Calculated properties

WLa$_2$O$_6$ [Pbca]
functional: r2SCAN
computed lowest direct bandgap including spin-orbit interaction: 3.35 eV

In2PaTaO8 [Cmmm]
functional: r2SCAN
computed lowest direct bandgap including spin-orbit interaction: 3.30 eV

SbSe2 [Cm]
functional: r2SCAN+rVV10
computed lowest direct bandgap including spin-orbit interaction: 0.58 eV

HgBiTlCl$_6$ [P$\bar{3}$1c]
functional: r2SCAN+rVV10
computed lowest direct bandgap including spin-orbit interaction: 2.69 eV

YAgNa$_2$I$_6$ [R3]
functional: r2SCAN+rVV10
computed lowest direct bandgap including spin-orbit interaction: 3.26 eV

HgSrGeSe$_4$ [Ama2]
functional: r2SCAN+rVV10
computed lowest direct bandgap including spin-orbit interaction: 1.40 eV
measured: band gap 2.42 eV (powder)

Na$_2$KSbBr$_6$ [R3]
functional: r2SCAN+rVV10
computed lowest direct bandgap including spin-orbit interaction: 3.19 eV

Ra$_2$SbCl [R$\bar{3}$m]
functional: r2SCAN+rVV10
computed lowest direct bandgap including spin-orbit interaction: 1.18 eV

Pb$_2$SBr$_2$ [Cmcm]
functional: r2SCAN+rVV10
computed lowest direct bandgap including spin-orbit interaction: 1.49 eV

RbAuCl2 [P63/mmc]
functional: r2SCAN+rVV10
computed lowest direct bandgap including spin-orbit interaction: 3.64 eV

PbRb$_2$SeS$_2$ [P$\bar{1}$]
functional: r2SCAN+rVV10
computed lowest direct bandgap including spin-orbit interaction: 1.62 eV

Cs2TiI2Br4 [I4/mmm]
functional: r2SCAN+rVV10
computed lowest direct bandgap including spin-orbit interaction: 1.12 eV

InAcF$_6$ [Fm$\bar{3}$m]
functional: r2SCAN
computed lowest direct bandgap including spin-orbit interaction: 6.78 eV

PtY$_3$Na$_3$O$_8$ [R$\bar{3}$m]
functional: r2SCAN
computed lowest direct bandgap including spin-orbit interaction: 2.11 eV

In$_2$CuSe$_3$I [Cm]
functional: r2SCAN+rVV10
computed lowest direct bandgap including spin-orbit interaction: 0.51 eV

HgBa$_2$B$_2$S$_6$ [C2/m]
functional: r2SCAN
computed lowest direct bandgap including spin-orbit interaction: 0.74 eV

Rb5TaS4F2 [Amm2]
functional: r2SCAN+rVV10
computed lowest direct bandgap including spin-orbit interaction: 3.34 eV

AlCo$_2$Nb$_2$Sb [I$\bar{4}$2d]
functional: r2SCAN
computed lowest direct bandgap including spin-orbit interaction: 0.83 eV

SrYCuTe₂Se [Cmcm]
functional: r2SCAN+rVV10
computed lowest direct bandgap including spin-orbit interaction: 1.16 eV

UAc$_2$Ca$_3$As$_6$ [C2/m]
functional: r2SCAN+rVV10
computed lowest direct bandgap including spin-orbit interaction: 0.48 eV

C$_{28}$H$_{22}$Cl$_4$N$_2$Pt [P$\bar{1}$]
functional: r2SCAN+rVV10
computed lowest direct bandgap including spin-orbit interaction: 1.86 eV

Sr$_3$Na$_3$SbP$_2$ [P$\bar{6}$2m]
functional: r2SCAN+rVV10
computed lowest direct bandgap including spin-orbit interaction: 1.31 eV

TlNa$_3$Rb$_2$I$_6$ [C2/m]
functional: r2SCAN+rVV10
computed lowest direct bandgap including spin-orbit interaction: 3.33 eV

AlCa$_3$Na$_3$Sb$_4$ [P6$_3$mc]
functional: r2SCAN+rVV10
computed lowest direct bandgap including spin-orbit interaction: 0.64 eV